DFT results

With PBEsol, we obtain for cubic Co21Ge2B6 in Fm-3m a max. atomic moment of 1.65 Bohr magnetons, a volume magnetization μ0M of 0.80 T, an absolute spin polarisation at the Fermi level of 55 % and an energetic preference for ferromagnetism over the lowest-lying alternative ordering of 14 meV per magnetic atom. Experiment gives it a saturation moment per atom of 0.406 μB (tau (Cr23C6 type), per Co atom, extrapolated to 0 K and infinite field).

With r2SCAN+rVV10, we obtain for monoclinic gallium telluride in C2/m a κ_lat along the a axis at 300 K from the phonon Boltzmann equation in r2SCAN of 2.22 W/m-K, a lattice thermal conductivity along the b axis at 300 K (BTE, r2SCAN) of 10.20 W/m-K, a κL,c(300 K) from DFT (r2SCAN) + phonon BTE of 2.76 W/m-K, a phonon MFP at 50% of cumulative κL at 300 K from the Boltzmann transport equation with r2SCAN of 66.0 nm, a directionally averaged lattice thermal conductivity κl at 300 K for a monoisotopic composition (Peierls–Boltzmann equation, r2SCAN) of 5.49 W/m-K and a four-phonon scattering fraction for heat-carrying modes at 300 K from the Boltzmann transport equation with r2SCAN of 8.5 %. In experiments on GaTe (C2/m), the thermal conductivity is 8 W/(m K) (single crystal, 300 K, laser flash).

Calculations on orthorhombic Sm4SnS2 in Cmcm with r2SCAN (remark: 4f moments left out; the magnetic order is undecided) yield a net magnetic moment μ of 0.1 μ_B/atom.

Calculations on MgHfN2 in I41/amd with strained cells' stresses (r2SCAN) yield a longitudinal elastic modulus (AMSET input) of 416 GPa.

With r2SCAN, we obtain for KCuZrSe3 in Cmcm a D_calc of 4.90 g/cc, a signed distance to the hull of all other phases (positive above) of -57 meV per atom and an E_coh per atom of 4.33 eV per atom.

With r2SCAN+rVV10 with the gap of HSE06, with independent particles, we obtain for monoclinic Cu3In3O8 in P21/c an imaginary refractive index k of the film at 365 nm of 0.91 and a film refractive index at 365 nm of 2.14.

Calculations on Sc3Mg2Tc in P-3m1 with r2SCAN yield a bulk elastic modulus of 76 GPa.

With r2SCAN+U, we obtain for the (010) facet of triclinic CaNiAs2O7 in P-1 an IP of 7.5 eV.